{"compound": "LaSF", "space_group": "P4/nmm", "system": "+3% biaxial strain in the (001) plane", "method": "PET-MAD-S 1.6 (machine-learned potential)", "volume [Å³/atom]": 19.6, "experimental value": "unstrained LaSF (P4/nmm): volume = 19.09 Å³/atom (diffraction)"}
{"compound": "PtCu3", "space_group": "Pm-3m", "method": "PET-OMat-S (machine-learned potential)", "volume [Å³/atom]": 12.8}
{"compound": "D022 NbAl3", "method": "GGA-PBE", "volume [Å³/atom]": 16.0}
{"compound": "TiSiO4", "space_group": "I-4m2", "method": "r²SCAN", "remark": "doubtful: the cell's symmetry or starting geometry may have kept it from a lower structure", "volume [Å³/atom]": 20.5}
{"compound": "YNiBC", "space_group": "P4/nmm", "method": "GGA-PBEsol", "volume [Å³/atom]": 11.8}
{"compound": "fcc Li", "method": "r²SCAN", "volume [Å³/atom]": 20.9, "experimental value": "volume = 21.35 Å³/atom (diffraction)"}
{"compound": "BeTe", "space_group": "F-43m", "method": "r²SCAN", "volume [Å³/atom]": 22.6}
{"compound": "HfTaVC2", "space_group": "R3m", "method": "r²SCAN", "volume [Å³/atom]": 12.5}